Computed values

1. cubic Sc4SN3 [Pm-3m]: GGA-PBE volume per atom 13 A^3/atom
2. tetragonal Ti2NbAl5 [P4/mmm]: r2SCAN meta-GGA volume per atom 16 A^3/atom
3. 3R-copper aluminum oxide, -1% biaxial strain in the (0001) plane: GGA-PBEsol volume per atom 10 A^3/atom [measured: unstrained CuAlO2 (R-3m): volume 10.04 Å³/atom (diffraction)]
4. tetragonal AlIn [P4/mmm]: PET-OMAD-S (machine-learned potential) volume per atom 21 A^3/atom
5. trigonal GaAlP2 [P3m1], at 8 GPa: GGA-PBEsol volume per atom 19 A^3/atom
6. tetragonal germanium disulfide [I-42d]: GGA-PBE volume per atom 25 A^3/atom [measured: volume 22.88 Å³/atom (diffraction)]
7. zinc selenide, -1% biaxial strain in the (111) plane: Stillinger-Weber (force field) volume per atom 23 A^3/atom [measured: unstrained ZnSe (F-43m): volume 22.76 Å³/atom (diffraction)]
8. Pt2Ga3 [P-3m1], +1.5% biaxial strain in the (0001) plane: PET-MAD-S 1.6 (machine-learned potential) volume per atom 17 A^3/atom [measured: unstrained Pt2Ga3 (P-3m1): volume 15.95 Å³/atom (diffraction)]